{"formula": "LiAu7Al2", "sg": "I4/mmm", "xc": "HSE06 hybrid DFT", "theoretical E_gap [eV]": 0.00}
{"formula": "Ag3SbTe3", "sg": "R-3", "xc": "HSE06 hybrid DFT", "theoretical E_gap [eV]": 0.92}
{"formula": "Co2Si-type distrontium germanide", "experiment": "volume = 33.67 Å³/atom (diffraction)", "xc": "HSE06 hybrid DFT", "average volume per atom [Å^3/atom]": 33.9}
{"formula": "AgTi3Se6", "sg": "R-3", "xc": "DFT (PBEsol)", "theoretical density [g cm⁻³]": 5.76, "energy relative to competing phases [meV/atom]": 22, "DOS at E_F [per eV per atom]": 0.43}
{"formula": "(111)-oriented Fe2MoAl surface", "sg": "Fm-3m", "xc": "r2SCAN meta-GGA", "surface energy [J m⁻²]": 2.65}
{"formula": "C12TeF10 (bis(pentafluorophenyl) telluride)", "sg": "P21", "xc": "diffusion Monte Carlo on cohesion (with LDA's fixed nodes, against r2SCAN+rVV10)", "diffusion Monte Carlo correction to the cohesive energy [eV atom⁻¹]": -0.11}
{"formula": "KCuZnTe2", "sg": "I-4m2", "xc": "r2SCAN+rVV10", "heat of formation [eV atom⁻¹]": -0.62}
{"formula": "Ca3Ga3N5", "sg": "P-1", "xc": "r2SCAN meta-GGA", "average volume per atom [Å^3/atom]": 13.8}
{"formula": "Ta3Ga2", "sg": "P4/mbm", "xc": "r2SCAN meta-GGA", "net spin moment [μ_B/atom]": 0.00}
{"formula": "antifluorite Li2S", "sg": "Fm-3m", "xc": "r2SCAN meta-GGA", "net spin moment [μ_B/atom]": 0.00}
{"formula": "Ge5Se4S", "sg": "C2/m", "xc": "HSE06 hybrid DFT", "theoretical minimum direct band gap [eV]": 0.09}
{"formula": "Laves phase RbBi2", "xc": "r2SCAN meta-GGA", "theoretical density [g cm⁻³]": 7.49, "energy relative to competing phases [meV/atom]": -33, "atomisation energy per atom [eV atom⁻¹]": 2.12, "DOS at E_F [per eV per atom]": 0.41}
{"formula": "MnFe2O4", "sg": "Imma", "case": "(110) surface", "xc": "r2SCAN+U", "E_vac − E_VBM [eV]": 4.97}
{"formula": "SnV6O12", "sg": "P-1", "xc": "r2SCAN+U", "highest magnetic moment on any atom [μ_B]": 1.35, "magnetic polarization J [T]": 0.42, "lowest energy among non-FM spin configurations, referenced to FM [meV per magnetic atom]": 3}
{"formula": "(10-11)-oriented CuRu3O12 surface", "sg": "R3c", "xc": "r2SCAN+U", "surface energy [J m⁻²]": 0.11}
{"formula": "Li3Sc(BO3)2", "sg": "P21/c", "xc": "r2SCAN meta-GGA", "theoretical density [g cm⁻³]": 2.65, "energy relative to competing phases [meV/atom]": -5, "atomisation energy per atom [eV atom⁻¹]": 5.98}
{"formula": "V2GeN", "sg": "P63/mmc", "experiment": "band gap = 0 eV (metallic, no gap)", "xc": "r2SCAN+DMFT at 600 K with a fixed double counting, paramagnetic", "paramagnetic DMFT band gap [eV]": 0.0, "m*/m_band (DMFT)": 1.30, "DMFT Sommerfeld coefficient per mole of formula units [mJ/(mol K²)]": 12.0, "highest DMFT-calculated instantaneous local moment along the quantization axis [μ_B]": 1.82, "largest dynamically screened local magnetic moment along a single axis in the paramagnetic phase (DMFT) [μ_B]": 0.26}
{"formula": "palmierite-type strontium phosphate", "experiment": "volume = 12.76 Å³/atom (diffraction)", "xc": "HSE06 hybrid DFT", "average volume per atom [Å^3/atom]": 12.9}
{"formula": "CeHfF7", "sg": "P21", "xc": "r2SCAN+rVV10", "remark": "the magnetic order is undecided", "net spin moment [μ_B/atom]": 0.11}
{"formula": "Ba3AsN", "sg": "Pm-3m", "xc": "r2SCAN meta-GGA", "net spin moment [μ_B/atom]": 0.00}
{"formula": "Ba2NiUO6", "sg": "Fm-3m", "xc": "HSE06 hybrid DFT", "theoretical minimum direct band gap [eV]": 3.18}
{"formula": "MnV2O4", "sg": "Fd-3m", "case": "(111) surface", "xc": "r2SCAN meta-GGA", "surface energy [J m⁻²]": 1.53}
{"formula": "Nd3CuSi3", "sg": "Imm2", "xc": "r2SCAN meta-GGA", "remark": "4f moments left out; the magnetic order is undecided", "highest magnetic moment on any atom [μ_B]": 0.20, "magnetic polarization J [T]": 0.11, "modulus of the electron spin polarization P(E_F) [%]": 16, "lowest energy among non-FM spin configurations, referenced to FM [meV per magnetic atom]": 0.0}
{"formula": "CePd2Al2", "sg": "P4/nmm", "xc": "r2SCAN meta-GGA", "remark": "the magnetic order is undecided", "net spin moment [μ_B/atom]": 0.25}